Task: estimate the r²SCAN result for UW4C4 in I4/m.
Answer: net spin moment 0.2 Bohr magnetons per atom

Task: estimate the r²SCAN+rVV10 result for sodium metasilicate in Cmc21.
Answer: calculated VBM–CBM gap 4.6 eV

Q: What does PBE give for Pb3GeO5 in P21?
A: The V/N is 18 Å³ per atom.
In experiments on it, the volume is 16.69 Å³/atom (diffraction).

Q: What does r²SCAN+U give for LiTi2Cl6 in C2/m?
A: The ΔH_f is -1.9 eV per atom.

Task: estimate the r²SCAN+U result for NiMn2OsO6 in P1.
Answer: calculated VBM–CBM gap 0.9 eV

Task: estimate the r²SCAN+U+rVV10 result for RbV2Br7 in I41/amd.
Answer: highest magnetic moment on any atom 1.86 μ_B, magnetization 0.17 T and E(lowest non-FM order) − E(FM) 5.3 meV per magnetic atom

Task: estimate the r²SCAN result for TlAgF6 in R-3.
Answer: ΔH_f -1.5 eV per atom

Q: What does PBEsol+DMFT at 600 K with a fixed double counting give for Mn2Co4GaAs in P4/mmm (double counting: fixed, kelvin: 600)?
A: The percentage of magnetic-ion-derived states at the poorer edge of the DMFT gap E_g, reported as 0 if E_g is zero or set by a wide band is 0.0 %.